WSeTe, freestanding sheet by DFT-PBEsol (remark: doubtful) => electron affinity (EA) 3.20 eV
LaSb2FeO6 (R3) by DFT-PBE (remark: doubtful) => electron effective mass m* 6.77 m_e
Sn2GeSiO8 (Cmmm), -0.5% (010) biaxial strain by MACE-MPA-0 (machine-learned potential) => total energy per atom referenced to zero strain 1.039 meV/atom, avg. in-plane stress (+ = tension) -3.170 GPa
CaIn (Pm-3m) by DFT (LDA) => Poisson's ratio (Voigt–Reuss–Hill average) 0.261, longitudinal wave speed cL in a polycrystal 3.934 km s⁻¹, transverse wave speed cT in a polycrystalline solid 2.237 km s⁻¹, Debye characteristic temperature from elastic data 249.9 K
In2GaAl2Sb5 (Cm) by DFT-r2SCAN => electron effective mass m* 0.05 m_e
MgZn2O3 (Imm2), at 15 GPa by vdW-DF-cx => theoretical minimum direct band gap 1.821 eV [experiment: MgZn2O3 (alloy, P63mc): band gap 3.99 eV (film, optical transmission)]
Cd4Mg2S3Se3 (P3m1) by PBEsol+U => electron effective mass m* 0.13 m_e
W3MoS8 (P-6m2) by GFN1-xTB (tight binding) => average volume per atom 17.1 Å³/atom
Pb2TiHfO6 (Pmm2) by DFT (LDA) (remark: doubtful) => mass density 9.412 g cm⁻³, Hf-site bond length averaged over the 6 nearest neighbours 2.054 Å
La2YAlO6 (Pm) by SevenNet-l3i5 (machine-learned potential) => lowest q = 0 optical phonon frequency ν_opt (minus sign if imaginary) 59.99 1/cm
RuNi (P4/mmm) by DFT-PBEsol => unit-cell parameter a 2.562 Å, lattice constant c 3.630 Å, mass density 11.14 g cm⁻³, average nearest-neighbour interatomic distance 2.562 Å, minimum first-shell coordination distance d_min of Ni 2.562 Å, longest Ni bond length in the first coordination shell 2.564 Å
SiO2 (I-4m2), +1.5% (100) biaxial strain by DFT-PBEsol => electron effective mass m* 0.63 m_e [experiment: SiO2 (amorphous): electron mass 0.5 m_e (film, tunnelling effective mass, thermally grown thin oxide, Fowler-Nordheim tunnelling)]
theta-Al2Cu (I4/mcm) by optB86b-vdW => enthalpy of formation -0.16 eV atom⁻¹ [experiment: formation enthalpy -9.75 kcal/mol, or -0.141 eV/atom (298 K)]
w-BN (P63mc) by SevenNet-l3i5 (machine-learned potential) => average volume per atom 6.0 Å³/atom [experiment: BN (F-43m): volume 5.91 Å³/atom (diffraction)]
CdZnO2 (P-4m2) by CHGNet 0.3.0 (machine-learned potential) => average volume per atom 14.6 Å³/atom
AuAg3In (R3m), -0.75% (0001) biaxial strain by rSCAN (remark: doubtful) => DOS within ~0.2 eV of EF 0.317 states/eV per atom
HfTiC (R3m), -1% (0001) biaxial strain by MACE-MPA-0 (machine-learned potential) => total energy per atom referenced to zero strain 3.213 meV/atom, avg. in-plane stress (+ = tension) -3.544 GPa
SbAl2P3 (P3m1) by PBE+D3(BJ) (remark: doubtful: it includes the strain energy of another functional's geometry) => enthalpy of formation -0.16 eV atom⁻¹
TiNbO4 (Cmmm) by DFT-PBE (remark: doubtful: it includes the strain energy of another functional's geometry) => enthalpy of formation -2.78 eV atom⁻¹
InB2N3 (C2/m) by DFT (LDA) (remark: doubtful: the cells may differ in a second way, such as a distortion that only some of them made, so their differences needn't come from the stated change) => enthalpy of formation -0.67 eV atom⁻¹
Sc2InGaO6 (R3), -3% uniaxial strain along [0001] by DFT-PBEsol => average lateral strain 0.787 %
AgAuTe (Cmcm) by PET-OMat-S (machine-learned potential) (remark: doubtful: it relaxed to a cell whose proportions differ from the given one's by over 8%) => G_VRH 13.34 GPa, polycrystalline Young's modulus (Hill) 35.24 GPa, Poisson's ratio (Voigt–Reuss–Hill average) 0.321, longitudinal wave speed cL in a polycrystal 2.434 km s⁻¹, transverse wave speed cT in a polycrystalline solid 1.251 km s⁻¹, Debye characteristic temperature from elastic data 137.2 K
LaFe3CoB (P6/mmm) by DFT-PBE => largest atomic spin magnetic moment 1.950 μ_B
InGaP2 (P3m1), pressure: 6 GPa by GW (G0W0@PBE) => theoretical minimum direct band gap 1.762 eV [experiment: InGaP2 (alloy, F-43m) at ambient pressure: band gap 1.9 eV (295 K)]
Pb3GeSe4, sheet by HSE06@PBE (remark: doubtful) => electron affinity (EA) 2.77 eV
Mo2SSe3 (P-6m2) by PET-OMat-S+D3(BJ) (machine-learned potential) => relative energy vs. P3m1 ordering 2.319 meV/atom
TiSi3O8 (P3m1), +4.5% (10-10) biaxial strain by DFT-r2SCAN => average volume per atom 19.4 Å³/atom
SnGeSiS6 (Cc), at 1 GPa by PBE0@PBE => theoretical bandgap energy 3.40 eV
ScGa5N6 (P3m1) by PET-MAD-S 1.6 (machine-learned potential) (remark: without LO-TO splitting) => highest-frequency Γ mode without LO–TO splitting 738 1/cm
tetragonal HfO2 by GW (G0W0@PBE) => theoretical minimum direct band gap 6.212 eV [experiment: HfO2 (phase not stated): smallest direct gap 5.9 eV]
Cu2BiCl (R3m) by MACE-MPA-0 (machine-learned potential) => enthalpy of formation -0.08 eV atom⁻¹
kotoite-type Mg3B2O6, +1.5% (010) biaxial strain by RPBE => theoretical bandgap energy 5.52 eV